## milotaite (PdSbSe), Pd_Se^0 defect, 24-atom cell
PBEsol results
density of electronic states g(E) within roughly 0.4 eV on either side of the Fermi level: 0.427 states/eV per atom

## WPBr in R3m, #160, two-dimensional (2D) nanosheet, 1 layer
LDA results
remark: doubtful
ionisation energy: 6.12 eV

## Ge2SiN4 in P21/m, (010) surface, 7.6 Å film
PW91 results
remark: doubtful: it includes the strain energy of another functional's geometry
surface formation energy: 2.15 J/m²

## ZnHg4Se5 in Cm, #8
PBEsol results
lattice parameter a: 7.394 Å
lattice parameter b: 4.269 Å
lattice parameter c: 17.69 Å

## AlGaIn2As4 in R3m, #160, Al_As^0 defect (next to 1 Ga and 3 In), 32-atom cell, from the pure elements
optB88-vdW results
remark: doubtful: it includes the strain energy of another functional's geometry
ΔEf: 1.82 eV

## GaIn2PSb2 in I-4m2, #119
PBEsol results
volume per atom: 29.4 A^3/atom

## HfZn2GeO6 in R3, #146
PBE results
E_form: -2.06 eV atom⁻¹

## Al2ScN3 in Cc, #9
vdW-DF-cx results
average electron effective mass: 0.86 m_e

## CdGeAs2 in Amm2, Sb substituting for Ge (site 2 of 2), 1 in 8
r²SCAN results
density of electronic states g(E) within roughly 0.4 eV on either side of the Fermi level: 0.264 states/eV per atom

## In3P2As in P3m1, #156, In_P^0 defect (site 2 of 2), 24-atom cell, from the pure elements
PET-OMat-S (machine-learned potential) results
ΔEf: 2.11 eV

## rock-salt yttrium monoarsenide(001), 17.5 Å film
MACE-MPA-0 (machine-learned potential) results
surface formation energy: 0.73 J/m²

## t-zirconium(IV) oxide, F_O defect, 1 in 16
SevenNet-l3i5 (machine-learned potential) results
ΔE_sub: 0.51 eV

## HgMg3STe3(11-20) in P3m1, #156, 8.9 Å film
PW91 results
electron affinity (EA): 3.40 eV

## cobalt monophosphide (CoP), thin film exposing the (001) face, about 11 Å thick, with B for the outermost P
PBE results
density of electronic states g(E) within roughly 0.2 eV on either side of the Fermi level: 0.524 states/eV per atom

## AlIn2AsSb2(010) in Imm2, #44, 13.2 Å film
HSE06@PBE results
ionisation energy: 4.82 eV

## FeMn in P4/mmm, (101) surface, 11.9 Å film
LDA results
remark: doubtful
WF: 5.07 eV

## Ga4P2AsSb(11-20) in R3m, #160, 6.1 Å film
PBE+D3 results
remark: doubtful: it includes the strain energy of another functional's geometry
surface formation energy: 0.75 J/m²

## NaTlF2(11-20) in R-3m, #166, 7.0 Å film
LDA results
calculated band gap: 2.84 eV

## GaIn2P3 in Imm2, #44, v_P^0 defect (next to 2 Ga and 2 In), 30-atom cell, from the pure elements
PBEsol results
ΔEf: 2.90 eV

## CsSbO2 in C2/c, #15
BLYP+D3 results
remark: doubtful: it relaxed to a cell whose proportions differ from the given one's by over 8%
volume per atom: 25.7 A^3/atom

## B1 rubidium fluoride
HSE06 results
calculated Eg^dir: 7.505 eV
measured: band gap 10.3 eV

## ZnCd2SeTe2(010) in Imm2, #44, 8.8 Å film
PBE0@PBE results
electron affinity (EA): 3.51 eV

## In5PSb4 in R3m, Sn substituting for Sb (site 4 of 4), 1 in 12
r²SCAN results
lattice parameter a: 4.533 Å
lattice parameter c: 56.04 Å
mean distance between the dopant and its 4 nearest neighbours: 2.781 Å
relative variation of the volume per atom: -0.052 %

## PtK2C2 in P-3m1, #164, v_Pt^0 defect, 30-atom cell, from the pure elements
SCAN results
remark: doubtful: it includes the strain energy of another functional's geometry
ΔEf: 2.20 eV

## TiWS2Te2 in P-6m2, #187, Sb_Te defect, 1 in 8
PBE+D3(BJ) results
ΔE_sub: 0.32 eV

## MoCrO4 in Cmmm
PBE results
remark: not the ground state
density of electronic states g(E) within roughly 0.2 eV on either side of the Fermi level: 0.275 states/eV per atom
degree of spin polarisation around EF: 39.89 %
maximum site-projected spin moment: 2.660 μB

## GaIn3P4 in Amm2, #38
PBE+D3(BJ) results
volume per atom: 24.4 A^3/atom

## PdIn4 in Ccce
WC results
density of electronic states g(E) within roughly 0.4 eV on either side of the Fermi level: 0.489 states/eV per atom

## IrTaO4 in Pmn21, #31, Sb_Ta defect, 25% Sb
LDA results
density of electronic states g(E) within roughly 0.4 eV on either side of the Fermi level: 0.278 states/eV per atom

## PbZn4Ge3O8, two-dimensional (2D) nanosheet
PBE results
remark: doubtful
electron affinity (EA): 2.82 eV

## LaI in P63/mmc, (11-20) surface, 4.0 Å film
PBEsol results
calculated band gap: 0.00 eV

## Ga3P2As in P3m1, (11-20) surface, 7.8 Å film
r²SCAN results
electron affinity (EA): 4.08 eV